| compound | space group | system | method | result | experiment |
|---|---|---|---|---|---|
| tetragonal Co3Fe2Ni3 | P-4m2 | O_i^{0} defect, 32-atom cell | DFT (LDA) | D(E) averaged from about 0.4 eV below to about 0.4 eV above E_F 1.030 states/eV per atom; spin polarization near E_F -22.81 %; net μ_spin per cell 44.11 Bohr magnetons; largest on-site spin moment 2.532 Bohr magnetons | - |
| Li2PbGeS4 | I-42m | Si substituting for Ge, 1 in 4 | mBJ | calculated width of the largest electronic gap close to E_F 3.080 eV; calculated HOMO-LUMO energy gap ΔE_HL 3.080 eV | undoped Li2PbGeS4 (I-42m): optical gap = 2.41 eV (reported as an indirect gap, at an unstated temperature) |
| Ni3Sn4 | C2/m | (001) surface, 10.0 Å film | DFT-r2SCAN | average nearest-neighbor distance 2.543 Å; separation of the film's two opposite outermost atomic planes 8.122 Å; shortest interatomic contact 2.462 Å | - |
| rhombohedral CSeZr2 (11-20) surface | R-3m | 6.9 Å film | DFT-PBEsol | average nearest-neighbor distance 2.358 Å; separation of the film's two opposite outermost atomic planes 5.744 Å; shortest interatomic contact 2.221 Å | - |
| cubic AgMg (1 1 0) surface | Pm-3m | 11.4 Å film | DFT (LDA) | average nearest-neighbor distance 2.771 Å; separation of the film's two opposite outermost atomic planes 9.340 Å; shortest interatomic contact 2.723 Å | - |
| Se2Zr | - | nanosheet | DFT-PBEsol | valence band maximum below the vacuum level 5.53 eV | - |
| Mg2SnGeO6 | R3 | Si substituting for Ge, 1 in 4 | DFT-PBEsol | unit-cell parameter a 5.109 Å; cell length c 13.80 Å; average distance from the impurity site to the 6 nearest atoms 1.835 Å; relative change in volume per atom -1.183 % | - |
| rhombohedral ordered Ge0.5Si2.5C (11-20) surface | R3m | 6.5 Å film | DFT-PBEsol | average nearest-neighbor distance 2.063 Å; separation of the film's two opposite outermost atomic planes 6.656 Å; shortest interatomic contact 1.806 Å | - |